{"compound": "Fe₇C₃", "space_group": "Pnma, No. 62", "method": "BEEF-vdW", "total magnetic moment per atom [Bohr magnetons per atom]": 1.3}
{"compound": "NaCrSi2O6", "space_group": "C2/c", "method": "optB88-vdW", "remark": "in its own antiferromagnetic order", "total magnetic moment per atom [Bohr magnetons per atom]": 0.0}
{"compound": "half-Heusler TiNiSb", "method": "BEEF-vdW", "total magnetic moment per atom [Bohr magnetons per atom]": 0.0}
{"compound": "LaNi₁₂B₆", "space_group": "Cmc2₁, No. 36", "method": "AM05", "total magnetic moment per atom [Bohr magnetons per atom]": 0.0}
{"compound": "full-Heusler Ni₂VSn", "method": "HSEsol", "remark": "in its own antiferromagnetic order", "total magnetic moment per atom [Bohr magnetons per atom]": 0.0}
{"compound": "spinel ZnCr2S4", "space_group": "Fd-3m", "method": "MS2", "remark": "in its own antiferromagnetic order", "total magnetic moment per atom [Bohr magnetons per atom]": 0.0, "experiment": "saturation moment per atom = 0.8571 μB (single crystal, in a saturating field, 1.5 K, pulsed-field magnetisation)"}
{"compound": "La₄FeSb₂S₁₀", "space_group": "Pbcm, No. 57", "method": "r²SCAN0", "remark": "in its own antiferromagnetic order", "total magnetic moment per atom [Bohr magnetons per atom]": 0.0}
{"compound": "orthoferrite TbFeO₃", "method": "HSEsol", "remark": "in its own antiferromagnetic order; 4f moments left out", "total magnetic moment per atom [Bohr magnetons per atom]": 0.0}
{"compound": "andradite (Ca₃Fe₂Si₃O₁₂)", "method": "revPBE+D3", "remark": "in its own antiferromagnetic order", "total magnetic moment per atom [Bohr magnetons per atom]": 0.0}
{"compound": "V₅Ge₃", "space_group": "I4/mcm, No. 140", "method": "AM05", "total magnetic moment per atom [Bohr magnetons per atom]": 0.0}
{"compound": "RbCoF₃", "space_group": "Pm3̄m, No. 221", "method": "DFT (PBE)", "remark": "in its own antiferromagnetic order", "total magnetic moment per atom [Bohr magnetons per atom]": 0.0}